DFT results

Crystal	Space group	Case	expt.	Theory	Remark	Result
ilmenite-type SnTiO₃	-	two-dimensional structure, 2 layers	-	hybrid DFT (HSE06)	-	computed smallest direct gap 2.654 eV
GaAl₂AsSb₂ (010) surface	No. 8	8.5 Å film	-	rSCAN	-	computed smallest direct gap 1.211 eV
calcium zirconium oxide Ca₂Zr₃O₈	No. 12	-	-	SG4	-	computed smallest direct gap 3.914 eV
niobium rhodium indium antimonide Nb₂Rh₂InSb	No. 122	-	-	WC	-	computed smallest direct gap 0.233 eV
magnesium cadmium zinc selenide MgCdZnSe₃	No. 186	(101̄0) surface plane, 7.2 Å film	-	GAM	-	computed smallest direct gap 1.801 eV
alpha-cristobalite BeF₂ (001) surface	-	5.0 Å film	-	GW (G0W0@r2SCAN)	doubtful	computed smallest direct gap 12.84 eV
marcasite-type OsTe₂ (010) surface	-	16.0 Å film	-	HSEsol	-	computed smallest direct gap 0.562 eV
Na₂BaSiSe₄ (100) surface	No. 121	11.1 Å film	-	hybrid DFT (HSE06)	-	computed smallest direct gap 3.095 eV
potassium palladium hydride KPdH	No. 63	(100) surface plane, 8.2 Å film	-	DFT-PBEsol	-	computed smallest direct gap 0.427 eV
CsNaPH (112̄0) surface	No. 156	5.1 Å film	-	hybrid DFT (HSE06)	-	computed smallest direct gap 0.996 eV
Cd3Zn2Te5	I-4m2	(100) surface, 4.5 Å film	Zn0.40Cd0.60Te (alloy, F-43m): band gap = 1.84 eV (film, 4.5 K, exciton photoluminescence plus binding energy)	HISS	-	computed smallest direct gap 3.092 eV
YHBrI	No. 160	two-dimensional structure, 3 layers	-	r2SCAN+D3(BJ)	-	computed smallest direct gap 3.483 eV
indium gallium aluminum phosphide InGaAlP₃	No. 9	-	-	hybrid DFT (HSE06)	-	computed smallest direct gap 2.580 eV
monoclinic InNbO₄ (001) surface	-	7.7 Å film	-	hybrid DFT (HSE06)	-	computed smallest direct gap 4.234 eV
K₂S₂O₅ (010) surface	No. 11	9.2 Å film	-	HISS	-	computed smallest direct gap 5.145 eV
GeSiO4	Pc	(010) surface, 14.2 Å film	-	HSE06@PBE	-	computed smallest direct gap 4.967 eV
lithium oxide Li₂O	No. 136	(001) surface plane, 4.6 Å film	-	r2SCAN+D4	-	computed smallest direct gap 3.360 eV
barium indium telluride BaIn₂Te₄	No. 97	(100) surface plane, 12.7 Å film	-	hybrid DFT (HSE06)	-	computed smallest direct gap 2.047 eV
zinc arsenide ZnAs₂	No. 96	-	ZnAs2 (monoclinic, P21/c): band gap = 1.05 eV (exciton optical spectroscopy)	HSEsol	-	computed smallest direct gap 1.685 eV
ordered Mg₀.₄Cd₀.₆Te	No. 119	-	Mg0.4Cd0.6Te (alloy, F-43m): band gap = 2.35 eV (film, 5 K)	HLE17	-	computed smallest direct gap 1.989 eV
Pb₃Sn₂SSe₄ (100) surface	No. 139	8.5 Å film	-	r2SCAN+rVV10	-	computed smallest direct gap 1.039 eV
Cs5AuAs2	R-3m	(11-20) surface, 15.3 Å film	-	AM05	-	computed smallest direct gap 0.392 eV
Ga2PAs	R-3m	(11-20) surface, 9.8 Å film	GaP0.5As0.5 (alloy, F-43m): smallest direct gap = 2.04 eV (polycrystal, 1e+17 carriers per cm³, 300 K, electroreflectance)	DFT-PBEsol	-	computed smallest direct gap 0.822 eV
ordered InSe₀.₅S₀.₅	No. 44	two-dimensional structure, 2 layers	-	HSE06+D3(BJ)	-	computed smallest direct gap 2.072 eV; orientationally averaged effective hole mass (harmonic average) 4.049 m₀